titanium tantalum nitride TiTaN2 [P6_3/mmc] by r2SCAN+rVV10 → cell volume per atom 10.0 Å3/atom
Mg4Te3Br2 [I-4m2] by r2SCAN+rVV10 → cell volume per atom 32.4 Å3/atom
BaC [C2/m] by DFT-r2SCAN → cell volume per atom 34.7 Å3/atom
BaFeO3 [I4/mmm] by DFT-r2SCAN → cell volume per atom 12.4 Å3/atom; vs lab value: BaFeO3 (R3m): volume = 13.08 Å³/atom (293 K, diffraction)
Ba6CoSc2Ta3O18 [P-3m1] by r2SCAN+rVV10 → cell volume per atom 13.4 Å3/atom
SnP2S6 [R3] by r2SCAN+rVV10 → cell volume per atom 22.6 Å3/atom
RhIrSe3 [Pca21] by r2SCAN+rVV10 → cell volume per atom 18.2 Å3/atom
indium(III) selenide [Cmc2_1] by optB86b-vdW → cell volume per atom 26.2 Å3/atom; vs lab value: In2Se3 (R-3m): volume = 27.85 Å³/atom (diffraction)
Ti3Sb [Pm-3n] by DFT-PBEsol → cell volume per atom 17.1 Å3/atom; vs lab value: volume = 17.76 Å³/atom (diffraction)
Na6PdGe2S8 [P-1] by rev-vdW-DF2 → cell volume per atom 22.6 Å3/atom
ordered Ba0.375Sr0.125Ca0.5 [Im-3m] by DFT-r2SCAN → cell volume per atom 53.3 Å3/atom
lanthanum monosulfide [P6_3/mmc] by DFT-r2SCAN → cell volume per atom 26.3 Å3/atom; vs lab value: LaS (Fm-3m): volume = 25.08 Å³/atom (diffraction)
TlSbSe2 [R-3m] by r2SCAN+rVV10 → cell volume per atom 28.2 Å3/atom; vs lab value: TlSbSe2 (Cmmm): volume = 28.21 Å³/atom (diffraction)
titanium vanadium osmium boride TiVOs6B16 [R3m] by DFT-r2SCAN → cell volume per atom 8.9 Å3/atom
iron titanium telluride FeTiTe [F-43m] by DFT-r2SCAN → cell volume per atom 16.6 Å3/atom
Tl3GeTe3 [R-3] by optB88-vdW → cell volume per atom 38.7 Å3/atom
ScNb2MoC3H [P4/mmm] by DFT-PBEsol → cell volume per atom 10.7 Å3/atom
titanium cobalt boride TiCoB [Cmcm] by DFT-PBEsol → cell volume per atom 10.3 Å3/atom
mercury uranium oxide Hg3UO6 [R-3] by DFT-r2SCAN → cell volume per atom 16.7 Å3/atom
CuIn [P63/mmc] by r2SCAN+rVV10 → cell volume per atom 18.3 Å3/atom
Ba2SrAl6Si2O16 [C2] by DFT-r2SCAN → cell volume per atom 14.6 Å3/atom
orthorhombic calcium titanate by r2SCANh → cell volume per atom 11.1 Å3/atom; vs lab value: volume = 11.18 Å³/atom (diffraction)
Zn2SnSiP4 [I-4] by DFT-r2SCAN → cell volume per atom 20.7 Å3/atom
K-Ba-Bi compound KBaBi [F-43m] by DFT-r2SCAN → cell volume per atom 48.9 Å3/atom
Al9O12(NO2)F2 [P-1] by r2SCAN+rVV10 → cell volume per atom 9.4 Å3/atom
Mg-Ru-Pd-In compound Mg2RuPdIn2 [P4_2/nnm] by DFT-r2SCAN → cell volume per atom 20.7 Å3/atom
magnesium indium telluride [R-3m] by HSE06+D3 → cell volume per atom 32.3 Å3/atom
rubidium barium antimonide RbBaSb [Pnma] by DFT-r2SCAN → cell volume per atom 43.8 Å3/atom
cobalt telluride Co5Te8 [P-3m1] by DFT-r2SCAN → cell volume per atom 21.6 Å3/atom
germanium arsenide [Pbam] by DFT-HSE06 → cell volume per atom 27.0 Å3/atom
NaSc(SeO3)2 [P-3] by r2SCAN+rVV10 → cell volume per atom 15.2 Å3/atom; vs lab value: NaSc(SeO3)2 (Pnma): volume = 14.24 Å³/atom (298 K, diffraction)
CdSbP [P41] by DFT-HSE06 → cell volume per atom 29.3 Å3/atom